DFT results

Crystal, Symmetry, System, Theory, Remark, Result, experimental value
CaH2O2, -, 2D slab, HSE06@PBE, -, electron affinity 1.0 eV, -
NaAg3C2O6, "P-3m1, No. 164", -, r2SCAN meta-GGA, -, electron band mass 0.50 mₑ, -
Ga2BP3, Cc, -, DFT-LDA, -, average P nearest-neighbor distance 1.977 Å, -
marcasite-type copper diselenide (100), -, 12.4 Å slab, GGA-PBEsol, -, surface energy σ 0.5 J/m2, -
TiSSe, "P3m1, No. 156", "2D slab, 2 monolayers", vdW-DF2, doubtful, electron work function 5.7 eV, -
copper indium telluride (CuInTe2), "P-4m2, No. 115", "2D slab, 2 monolayers", PBEsol+D3(BJ), -, electron affinity 3.8 eV, -
h-magnesium oxide (0001), "P6_3/mmc, No. 194", 12.7 Å slab, GGA-PBE, -, electron affinity 2.2 eV, "MgO (rocksalt, Fm-3m): electron affinity 0.85 eV (300 K)"
manganese monoboride (MnB), -, "(001)-oriented film, thickness ≈ 8 Å, Co substituted for the outermost Mn", GGA-PBE, -, density of states within about 0.2 eV of the Fermi energy 0.645 states/eV per atom; spin polarisation near the Fermi level 15.00 %; maximum local spin moment 1.802 μ_B, -
PtBiSb, "R3, No. 146", "Si atom occupying a Sb lattice site (Si_Sb) (site 2 of 2), 1-in-8 replacement", rev-vdW-DF2, doubtful: it includes the strain energy of another functional's geometry, substitutional energy 0.3 eV, -
ordered In0.25Ga0.75Se0.75S0.25, "P3m1, No. 156", "neutral In-on-S antisite (In_S), 32-site supercell, all Δμ = 0 relative to the elemental phases", PBE+D3(BJ), -, ΔEf 3.0 eV, -
ordered Zr0.5Ti0.5O2 (001), "P2/c, No. 13", 10.3 Å slab, r2SCAN meta-GGA, -, electron affinity 3.8 eV, -
lithium bismuthate (LiBiO3), "R-3c, No. 167", "(11-20) facet, 8.1 Å slab", DFT-LDA, -, theoretical band gap 0.2 eV, bulk LiBiO3 (Pccn): optical gap 1.8 eV (diffuse reflectance)
sodium germanate (Na2GeO3), "Cmc2_1, No. 36", "B atom occupying a Ge lattice site (B_Ge), 1-in-6 replacement", GGA-PBEsol, -, net spin magnetic moment per cell 1 μ_B; maximum local spin moment 0.320 μ_B, -
ordered GaP0.5As0.25Sb0.25 (11-20), "R3m, No. 160", 10.2 Å slab, HSEsol, -, theoretical Eg (direct) 1.440 eV, -
Na2AgAl3O6, C2/m, -, GGA-PBE, -, atomic volume 10 Å³/atom, -
Si8CGe7, "Amm2, No. 38", -, GGA-PBEsol, -, heat of formation 0.1 eV/atom, -
RuIr, P-6m2, -, DFT-LDA, -, density of states within about 0.2 eV of the Fermi energy 0.870 states/eV per atom; Fermi-surface average of vF 5.598 10⁵ m/s, -
InAl2PAs2 (100), "Imm2, No. 44", 4.1 Å slab, PBE+D3(BJ), doubtful: it includes the strain energy of another functional's geometry, surface energy σ 0.7 J/m2, -
3R-MoS2, R3m, "sheet, 4 layers", optB86b-vdW, doubtful, ionization potential 5.5 eV, "MoS2 (2H monolayer, P63/mmc): ionisation energy 6.02 eV (monolayer, UPS)"
GeSiO4, C2, "(001) surface, 19.0 Å film", r2SCAN meta-GGA, -, surface energy σ 1.4 J/m2, -
GaBAs2 (11-20), "P3m1, No. 156", 3.7 Å slab, GGA-PBE, -, average distance from each atom to its closest neighbor 2.155 Å; slab thickness d between the centres of the outermost atoms 2.854 Å; minimum nearest-neighbour distance 1.982 Å, -
ordered Zr0.75Ti0.25O2, "I-42m, No. 121", "Hf atom occupying a Zr lattice site (Hf_Zr) (8-fold site), 1-in-12 replacement", r2SCAN meta-GGA, -, lattice parameter along the a axis 5.042 Å; lattice constant c 10.45 Å; mean dopant–neighbour distance over the 8 closest atoms 2.185 Å; volumetric strain based on volume per atom -0.272 %, -
LiSbTe2 (10-10), "P-3m1, No. 164", 3.7 Å slab, HSE06 hybrid DFT, -, theoretical band gap 0.0 eV, -
ordered Ge2.5Si0.5N4, "I-4, No. 82", "O atom occupying a N lattice site (O_N) (next to 2 Ge and 1 Si), 6.25% O-doped", DFT-LDA, doubtful: the cell isn't fully relaxed, net spin magnetic moment per cell 0.925 μ_B; maximum local spin moment 0.279 μ_B, -